DFT results

IrMgGe (P4/nmm), manganese dopant on an iridium site (Mn_{Ir}), site fraction 1/8 by r²SCAN -> density of states within about 0.4 eV of the Fermi energy 0.350 states/eV per atom, spin polarization around the Fermi energy 3.16 %, total spin magnetic moment of the cell 2.753 Bohr magnetons, maximum local spin moment 3.316 Bohr magnetons
IrZr6Sb2 (P-62m) by r²SCAN -> cell length a 7.865 Å, c-axis length 3.675 Å
Mo3Ge2Si4 (101) surface (I4/mmm), thickness t = 9.6 Å by GGA-PBEsol -> density of states within about 0.2 eV of the Fermi energy 0.439 states/eV per atom
hexagonal WO3 (P6/mmm) by DSH -> calculated max. energy gap near EF 2.222 eV, calculated E_gap (HOMO-LUMO) 2.222 eV; vs experiment: WO3 (P6/mmm): band gap = 2.81 eV (nanostructure, UV-vis diffuse reflectance)